Sr2AuBi in Fm-3m was studied in HSE06, where its formation enthalpy equals -0.91 eV per atom.
ordered Mo0.5W0.5V4 in P4/m (1:1 superlattice) was studied in MACE-MPA-0 (machine-learned potential), where its formation enthalpy equals -0.05 eV per atom.
Within HSE06, Ca2ZrPbO6 in C2/m is found to have a formation enthalpy of -2.59 eV per atom.
CdCN2 in R-3m was studied in LDA, where its formation enthalpy equals -0.10 eV per atom.
RhPb2 in Cmce was studied in PBEsol, where its formation enthalpy equals -0.07 eV per atom.
Ta8MnFeP2 in P422 (1:1 superlattice) was studied in PBEsol, where its formation enthalpy equals -0.43 eV per atom.
Pt2AuZn in P4/mmm was studied in HSE06, where its formation enthalpy equals -0.34 eV per atom.
Within PBEsol, V5Pt in Cmmm is found to have a formation enthalpy of -0.29 eV per atom.
TiTaBi in P4/nmm was studied in r2SCAN, where its formation enthalpy equals 0.08 eV per atom.
Sn2MoWO8 in Imm2 (1 + 1 superlattice) was studied in revTPSS (remark: doubtful: it includes the strain energy of another functional's geometry), where its formation enthalpy equals -1.69 eV per atom.
ordered YSn0.5Ge0.5 in Amm2 (1:1 superlattice) was studied in PET-MAD-S 1.6 (machine-learned potential), where its formation enthalpy equals -0.90 eV per atom.
Experiment gives GaTe (C2/m) a formation enthalpy of -78 kJ/mol (298 K, calorimetry). NaCl-type GaTe was studied in RPA@r2SCAN, where its formation enthalpy equals -0.23 eV per atom.
Zr2TaBi in P4/mmm was studied in OFR2, where its formation enthalpy equals -0.18 eV per atom.
Hf3GeN in Cmcm was studied in r2SCAN, where its formation enthalpy equals -1.26 eV per atom.
Within MS-B86bl, VCrGaC in P-3m1 (remark: doubtful: it includes the strain energy of another functional's geometry) is found to have a formation enthalpy of -0.30 eV per atom.
Within HSE06, Pt2Ge2TeSe in P21 (2:2 superlattice) is found to have a formation enthalpy of -0.60 eV per atom.
LaPtGaN in P4/nmm was studied in HSE06 (remark: doubtful: it includes the strain energy of another functional's geometry), where its formation enthalpy equals -1.13 eV per atom.
Within PBEsol, NbZnCd2 in P4/mmm is found to have a formation enthalpy of 0.06 eV per atom.
Within LAK, Y2N in P63mc (remark: doubtful: it includes the strain energy of another functional's geometry) is found to have a formation enthalpy of -1.16 eV per atom.
Within LDA, a 2D sheet of In2O (remark: doubtful: it includes the strain energy of another functional's geometry) is found to have a formation enthalpy of -0.74 eV per atom.
ZrVPt4Ga2 in P-6m2 (1 + 1 superlattice) was studied in r2SCAN, where its formation enthalpy equals -0.80 eV per atom.
Within HSE06, Al3Ga3N3P2As in P1 (2:2 superlattice) (remark: doubtful: it includes the strain energy of another functional's geometry) is found to have a formation enthalpy of -0.57 eV per atom.
ordered Mo0.5W0.5Ni3 in P4/mmm (1:1 superlattice) was studied in r2SCAN (remark: doubtful: the cells may be in different spin or electronic states, so their differences needn't come from the stated change), where its formation enthalpy equals 0.09 eV per atom.
Within MACE-MPA-0 (machine-learned potential), CaCdSi2O6 in P4/mmm (2:2 superlattice) is found to have a formation enthalpy of -2.44 eV per atom.
Within HSE06, zircon-type GdVO4 (remark: doubtful: it includes the strain energy of another functional's geometry) is found to have a formation enthalpy of -3.11 eV per atom.
Experiment gives Ni2In3 (P-3m1) a formation enthalpy of -104 kJ/mol (at 298 K). Within PBEsol, Ni2In3 in P-3m1 is found to have a formation enthalpy of -0.20 eV per atom.
CoPdMnNi in R3m (1:1 superlattice) was studied in HSE06 (remark: doubtful: it relaxed to a cell whose proportions differ from the given one's by over 8%), where its formation enthalpy equals -0.22 eV per atom.
Zr8NiPtGa2 in P422 was studied in HSE06, where its formation enthalpy equals -0.53 eV per atom.
Ba2CuAs in Fm-3m was studied in HSE06, where its formation enthalpy equals -0.71 eV per atom.
Measurements on NbSn0.3333 (alloy, Pm-3n) find a formation enthalpy of -0.1678 eV/atom (298 K, Knudsen effusion mass spectrometry at high temperature). A15 Nb3Sn in Pm-3n was studied in SevenNet-l3i5 (machine-learned potential), where its formation enthalpy equals -0.17 eV per atom.
Mn2FeCo in C2/m (2:2 superlattice) was studied in r2SCAN (remark: doubtful: a missing or small moment may come from starting with too little spin, or none), where its formation enthalpy equals 0.52 eV per atom.
CsKAu2Cl8 in P-1 (2:2 superlattice) was studied in AM05 (remark: doubtful: it includes the strain energy of another functional's geometry), where its formation enthalpy equals -0.96 eV per atom.